DFT results

Cd3Zn2S2Se3 (space group R3m), (11-20) surface, 6.1 Å film | HSEsol | computed bandgap 2.61 eV
tetragonal La₃CuN₃ (space group P4/mmm), neutral H interstitial, 28-atom cell, from the pure elements | DFT (LDA) (remark: doubtful: it includes the strain energy of another functional's geometry) | formation enthalpy -0.46 eV
monoclinic InAl₂Se₃ (space group C2/m) | SevenNet-0+D3(BJ) (machine-learned potential) | V/N 25.6 Å^3/atom
orthorhombic germanium(II) oxide (GeO) (space group Imm2), 2D slab, 4 layers | rVV10 | energy of cleavage 0.19 J m⁻²
orthorhombic RbHg₂InTe₄ (space group I222), (010) facet, 4.4 Å film | DFT (PBEsol) | computed Eg^dir 2.241 eV
NaLi3Mn2Br4Cl4 (space group Pm) | MACE-MPA-0 (machine-learned potential) | transverse sound velocity vt of the polycrystalline aggregate 1.796 km s⁻¹ | ΘD (elastic) 206.8 K
monoclinic Y₂NiGe (space group P2₁/m), (010) facet, 4.1 Å film | r2SCAN+rVV10 | ionisation energy 3.06 eV
rhombohedral CdInPSe (space group R3m), (112̄0) facet, 8.4 Å film | EV93 | conduction band minimum below the vacuum level 3.57 eV
hexagonal BaIr₂In₉ (space group P6/mmm), Co on the Ir site, 1 in 4 | DFT (PBEsol) | electronic DOS in a window of about ±0.4 eV centered on the Fermi energy 0.285 states/eV per atom
rhombohedral SrVO₃ (space group R3̄m) | SCAN+rVV10 (remark: doubtful: the cells may be in different spin or electronic states, so their differences needn't come from the stated change) | electronic DOS in a window of about ±0.4 eV centered on the Fermi energy 0.346 states/eV per atom
monoclinic CuAgZnSiSe₂Te₂ (space group C2) | BEEF-vdW | mixing enthalpy with respect to Fmm2 Cu₂ZnSiSe₂Te₂ and Fmm2 Ag₂ZnSiSe₂Te₂ 5.761 meV per atom
monoclinic Rb₂NbBr₂I₄ (space group C2/m) | DFT (r2SCAN) | V/N 39.3 Å^3/atom
antiferroelectric PZO | hybrid DFT (HSE06) | lattice parameter a 5.918 Å | cell length b 11.79 Å | unit-cell edge length c 8.211 Å [expt.: a = 4.15 Å (perovskite pseudocell, c/a 0.988, on the paper's own axes)]
LiRuBi2O6 (space group P21/c), Sn substituting for Bi, 1 in 8 | r2SCAN+rVV10 (remark: not the ground state) | M_tot per cell 11 μ_B | maximum local spin moment 1.621 μ_B
trigonal Ba₃Hf₂MnO₉ (space group P3̄m1), neutral Li interstitial, 30-atom cell | hybrid DFT (HSE06) | maximum displacement of a host atom from its unrelaxed position 0.425 Å
tetragonal ZrMnPt₂ (space group I4̄m2), (100) facet, 3.9 Å film | hybrid DFT (HSE06) | E_vac − EF 3.07 eV
hexagonal CaVGe₃ (space group P6₃/mmc), (101̄0) facet, 5.3 Å film | DFT (LDA) (remark: doubtful: it includes the strain energy of another functional's geometry) | surface energy per unit area 1.20 J m⁻²
monoclinic Ga₈Al₃ (space group C2/m), (100) facet, 8.5 Å film | TM (remark: doubtful: it includes the strain energy of another functional's geometry) | surface energy per unit area 0.94 J m⁻²
trigonal LN | GW (G0W0@HSE06) | computed maximum gap around the Fermi energy 5.704 eV | computed gap between the highest occupied and lowest unoccupied levels 5.704 eV [expt.: optical gap = 3.83 eV (optical absorption)]
rhombohedral In₃Te₄ (space group R3̄m), Cd on the In site (site 1 of 2), 1 in 12 | DFT (LDA) (remark: doubtful: it includes the strain energy of another functional's geometry) | energy of substitution 0.27 eV
TiMo2TaS8 (space group P-6m2), neutral Mo vacancy, 36-atom cell | rVV10 | electronic DOS in a window of about ±0.4 eV centered on the Fermi energy 0.386 states/eV per atom
orthorhombic dimanganese boride (Mn₂B) (space group Fddd), (010) facet, 3.5 Å film | PBEsol+DMFT | largest screened d-shell local moment in the paramagnetic phase 3.288 μ_B | maximum instantaneous local moment of a d shell 3.508 μ_B
Ag4Zn2Al (space group Cmmm), In substituting for Al, 1 in 4 | hybrid DFT (HSE06) (remark: doubtful) | electronic DOS in a window of about ±0.4 eV centered on the Fermi energy 0.237 states/eV per atom
tetragonal Rb₂N₃I (space group P4/mbm), Ge on the N site (5-fold site), 1 in 12 | DFT (PBEsol) (remark: doubtful) | computed maximum gap around the Fermi energy 1.395 eV
trigonal Ti₂Pd₃Te₈Se₂ (space group P3m1) | MN15-L | electronic DOS in a window of about ±0.4 eV centered on the Fermi energy 0.552 states/eV per atom
cubic ScTiMn₄ (space group F4̄3m), Hf on the Sc site, 1 in 4 | DFT (PBEsol) | electronic DOS in a window of about ±0.4 eV centered on the Fermi energy 1.209 states/eV per atom | spin polarization near the Fermi level 20.13 % | M_tot per cell 6.985 μ_B | maximum local spin moment 0.521 μ_B
In₃Ga₃SSe₅, Zn on the Ga site (next to 1 In, 2 S and 1 Se) in a sheet, 1 in 9 | hybrid DFT (HSE06) (remark: doubtful) | conduction band minimum below the vacuum level 5.35 eV
NpSi (space group Cmcm) | r2SCAN+SOC | electronic DOS in a window of about ±0.2 eV centered on the Fermi energy 1.960 states/eV per atom
tetragonal Fr₅AuBr₄ (space group I4/mmm) | PET-MAD-S 1.6 (machine-learned potential) | V/N 49.7 Å^3/atom
L12 TiIr₃ (space group Pm3̄m), (311) facet, 6.9 Å film | DFT (r2SCAN) | surface energy per unit area 3.26 J m⁻²
tetragonal Hf₂CrSi₂ (space group P4/mbm) | DFT (LDA) | electronic DOS in a window of about ±0.4 eV centered on the Fermi energy 0.576 states/eV per atom
monoclinic NiLi₆ (space group C2/m) | DFT (PBEsol) | electronic DOS in a window of about ±0.4 eV centered on the Fermi energy 0.454 states/eV per atom